{"compound": "MoGeSi (100)", "space_group": "I4mm", "system": "8.1 Å thick film", "method": "PBE", "remark": "doubtful: it includes the strain energy of another functional's geometry", "surface formation energy [J/m²]": 2.23}
{"compound": "KInTe₂", "space_group": "I4/mcm", "method": "PBEsol0", "calculated band gap [eV]": 2.17}
{"compound": "ordered chalcopyrite zinc tin phosphide", "system": "Bi-on-Sn substitution, 1 out of 8", "method": "r2SCAN", "substitution energy E_sub [eV]": 1.53}
{"compound": "Pt3Ni5Si8", "space_group": "Cm", "system": "neutral Si-on-Ni antisite (site 2 of 4), 32-atom cell", "method": "PBE", "mean outward NN displacement Δr around the defect [Å]": 0.070, "greatest distance moved by any host atom [Å]": 0.273}
{"compound": "WTiSi₂", "space_group": "Pmm2", "system": "neutral Si vacancy defect (next to 6 Si, 2 Ti and 4 W), relative to the pure elements, supercell of 32 atoms", "method": "r2SCAN", "remark": "doubtful: it includes the strain energy of another functional's geometry", "formation energy [eV]": 2.20}
{"compound": "chalcopyrite copper indium diselenide", "method": "PET-OMat-S (machine-learned potential)", "formation energy from the elements [eV per atom]": -0.44, "experiment": "formation enthalpy = -200 kJ/mol"}
{"compound": "Al₂GaPAs₂ (100)", "space_group": "Imm2", "system": "7.9 Å thick film", "method": "PBE", "remark": "doubtful: it includes the strain energy of another functional's geometry", "surface formation energy [J/m²]": 0.70}
{"compound": "Cs2SnBr2I4", "space_group": "Imm2", "system": "(110) surface, 13.2 Å film", "method": "HSE06@PBE", "calculated direct band gap [eV]": 1.329, "experiment": "Cs2SnBr2I4 (alloy, Fm-3m): optical gap = 1.4 eV (film, UV-vis-NIR absorption edge)"}